formula	space group	system	functional	remark	result	measured
intermetallic LuRh2InBi	I4mm	-	PET-OMat-S (machine-learned potential)	-	elastic constant C11 103.0 GPa; elastic constant C12 44.55 GPa; elastic constant C13 29.29 GPa; elastic constant C33 71.68 GPa; elastic constant C44 -13.13 GPa	-
Na4MoWO8 (sodium molybdenum tungsten oxide)	F-43m	[110] axis strained by +2.4%, remaining dimensions unchanged	HSE06@PBE	-	calculated smallest direct gap 6.392 eV	-
PbAl2TiO6 (lead aluminum titanium oxide)	I-42m	-	PBE	-	calculated smallest direct gap 1.489 eV	-
Al2NP	R3m	-	PET-OMat-S (machine-learned potential)	-	bulk modulus 110 GPa	-
K2WO4 (potassium tungsten oxide)	C2/m	-	PBE	-	mean electron mass 0.59 electron masses	-
AlN	F-43m	+1.6% biaxial strain in the (001) plane	MEAM (force field)	-	energy relative to the unstrained cell 2.762 meV/atom; mean in-plane stress, positive in tension 2.505 GPa	-
RbO4Cl	F-43m	-	PBE	-	lowest optical phonon at the zone centre (negative if imaginary) -54.59 cm⁻¹; mean electronic relative permittivity 2.054	-
NaAgSe (sodium silver selenide)	P4/nmm	-	LDA	-	elastic constant C11 75.60 GPa; elastic constant C12 32.39 GPa; elastic constant C13 39.89 GPa; elastic constant C33 70.60 GPa; elastic constant C44 -35.96 GPa	-
V3MoSe8 (vanadium molybdenum selenide)	P-6m2	-	rVV10	-	density of states within about 0.4 eV of the Fermi level 0.337 states/eV per atom; spin polarisation near the Fermi level -18.48 %; largest spin moment on one atom 0.879 μB	-
CsAgPb2Br6 (cesium silver lead bromide)	P4/mmm	-	HSE06@PBE	-	calculated smallest direct gap 2.330 eV	-
cristobalite-type AlPO4	I-4	-	PBE	-	volume 16.1 Å³ per atom	AlPO4 (P3121): volume 12.86 Å³/atom (diffraction)
HgZnTe2 (mercury zinc telluride)	P3m1	-	PBEsol	doubtful	lowest optical phonon at the zone centre (negative if imaginary) 10.83 cm⁻¹	-